First-principles data

When Pt2Te3 (R-3m) is calculated with r2SCAN+D4, the cell volume per atom is 24 A^3/atom. When Pt2Te3 (R-3m) is measured, the volume is 23.54 Å³/atom (diffraction).
When BaNb2O6 (Amm2) is calculated with r²SCAN, the cell volume per atom is 14 A^3/atom. As measured, BaNb2O6 (P21/c) has a volume of 13.86 Å³/atom (diffraction).